TiMo2Al2, (100) film, about 10 Å thick (on the ordered crystal's own axes), with Pt for the outermost Al by BEEF-vdW -> DOS within ~0.2 eV of EF 0.963 states/eV per atom
trigonal ZnHfN2 (11-20) surface (P3m1, no. 156), 9.7 Å thick layer by DFT (PBEsol) -> ionisation energy 4.5 eV
L12 VCo3 (311) surface, 5.2 Å thick layer by MACE-MPA-0 (machine-learned potential) -> surface energy 2.9 J/m^2
orthorhombic Ga7P3As3Sb (Imm2, no. 44), silicon-on-gallium substitution (SiGa) (site 7 of 7), 1 of 14 replaced by r2SCAN meta-GGA -> cell length a 4.022 Å, b-axis lattice constant 3.999 Å, lattice constant c 39.02 Å, doped-site bond distance d_avg, averaged over the 4 nearest neighbours 2.343 Å, volumetric strain based on volume per atom -0.068 %
orthorhombic YScPd2 (Immm, no. 71) by vdW-DF2 -> atomic volume 21 Å3/atom
PbTi3O7 (P21/m), Sb substituting for Ti (site 3 of 3), 1 in 12 by SOGGA11 (remark: doubtful: it includes the strain energy of another functional's geometry) -> substitution energy E_sub 6.0 eV
tetragonal AgHg2AlS4 (100) surface (I-42m, no. 121), 11.5 Å thick layer by r²SCAN+SOC (remark: doubtful: it includes the strain energy of another functional's geometry) -> surface energy 0.4 J/m^2
trigonal Ba2Sr2Zn3F14 (P3, no. 143) by MS-B86bl (remark: doubtful: it includes the strain energy of another functional's geometry) -> ΔHf -3.0 eV/atom
NbPtSi (Pnma), (010) surface, 9.5 Å film by HSE06 hybrid DFT -> DOS within ~0.2 eV of EF 0.509 states/eV per atom
Nd2Ru2O7 (I41/amd) by SOGGA -> DOS within ~0.4 eV of EF 1.615 states/eV per atom, spin polarization near the Fermi level 59.28 %, highest spin magnetic moment among all atomic sites 2.774 μB; vs expt.: Nd2Ru2O7 (cubic pyrochlore, Fd-3m): ordered moment 1.54 μB (for Nd, 0.4 K, powder neutron diffraction)
tetragonal La2Ir4ZnGe3 (P-4m2, no. 115), mercury-on-zinc substitution (HgZn), 1 of 4 replaced by DFT (PBEsol) -> DOS within ~0.4 eV of EF 0.536 states/eV per atom
tetragonal AgBiF4 (100) surface (I4_1md, no. 109), 11.5 Å thick layer by HLE17 -> CBM depth below vacuum 4.4 eV
orthorhombic RbLiBr2 (Immm, no. 71) by DFT (PBEsol) -> me* 0.36 m_0
tetragonal LiAg2SbS4 (I-4, no. 82), neutral silver on the antimony site (AgSb), 32 atoms per supercell, pure elements as reference by DFT (PBEsol) -> ΔEf 2.9 eV
Ti3C2O (C2/m), (010) surface, 4.5 Å film by r²SCAN+D3(BJ)-ATM -> surface energy 3.0 J/m^2
trigonal HfTaSi2C4 (P3m1, no. 156) by r2SCAN meta-GGA -> DOS within ~0.4 eV of EF 0.245 states/eV per atom
orthorhombic InAg (Pmma, no. 51) by HSE06 hybrid DFT -> computed band gap 0.0 eV
tetragonal CaLa2CoBi (P4/mmm, no. 123), neutral calcium on the lanthanum site (CaLa), 30 atoms per supercell, pure elements as reference by HSE06 hybrid DFT (remark: doubtful: it includes the strain energy of another functional's geometry) -> ΔEf 0.6 eV
orthorhombic Ti3Cr2N5 (001) surface (Immm, no. 71), 21.9 Å thick layer by MS-PBEl (remark: doubtful: it includes the strain energy of another functional's geometry) -> surface energy 2.6 J/m^2
tetragonal Nb7Au (P4/mmm, no. 123), neutral boron at an interstitial site (B_i), periodic cell with 32 atoms by r2SCAN meta-GGA -> maximum host-atom displacement Δr_max 0.424 Å
tetragonal ZrNb4Mn5 (110) surface (P4/mmm, no. 123), 4.3 Å thick layer by r2SCAN meta-GGA (remark: doubtful) -> vacuum work function 4.3 eV
orthorhombic K2SiAsP (Ima2, no. 46) by vdW-DF3-opt1 -> formation energy referenced to the Ibam phases of K2SiP2 and K2SiAs2 3.154 meV/atom
monoclinic Cu2VSe3S (Cm, no. 8) by HSE06+D3(BJ) -> DOS within ~0.4 eV of EF 0.439 states/eV per atom
Ti2Sn (P63/mmc) by MS1 -> DOS within ~0.4 eV of EF 0.797 states/eV per atom
FrCrSe2 (R-3m), (11-20) surface, 7.7 Å film by LAK -> ionisation energy 3.3 eV
monoclinic InSeO3F (100) surface (P2_1/m, no. 11), 8.4 Å thick layer by DFT (PBEsol) -> surface energy 0.4 J/m^2
rhombohedral RbK4CuSb2 (R-3m, no. 166) by DFT (PBEsol) -> mh* (harmonic average over directions) 0.848 m_0, Hill shear modulus 5.45 GPa, E_VRH 14.76 GPa, C11 32.74 GPa, C12 12.34 GPa
monoclinic SnGe2Si9 (Cm, no. 8), neutral interstitial tin (Sn_i), periodic cell with 36 atoms by HSE06 hybrid DFT -> computed ε(lowest unoccupied) − ε(highest occupied) 0.136 eV
YNpSb2 (P4/mmm) by MS1 -> total magnetic moment per atom 1.0 Bohr magnetons per atom
tetragonal Ti2MoPt (P4/mmm, no. 123) by OFR2 -> DOS within ~0.4 eV of EF 0.701 states/eV per atom
monoclinic PdGeS2Se (C2/m, no. 12), phosphorus-on-sulfur substitution (PS) (2-fold site), 1 of 12 replaced by r²SCAN+rVV10 -> cell length a 14.24 Å, b-axis lattice constant 3.516 Å, lattice constant c 9.323 Å, doped-site bond distance d_avg, averaged over the 2 nearest neighbours 2.318 Å, volumetric strain based on volume per atom -0.256 %
Mo2S3Se (R3m), I substituting for Se (site 1 of 2), 1 in 6 by HSE06+D3(BJ) (remark: doubtful: the moment doesn't fit the electron count, so bands are partly filled on this k-mesh) -> computed largest gap near EF 0.266 eV, computed ε(lowest unoccupied) − ε(highest occupied) 0.000 eV, net spin magnetisation per cell 0.501 μB, highest spin magnetic moment among all atomic sites 0.142 μB; vs expt.: Mo2S3Se (alloy, P63/mmc): optical gap 1.79 eV (1 layer, photoluminescence)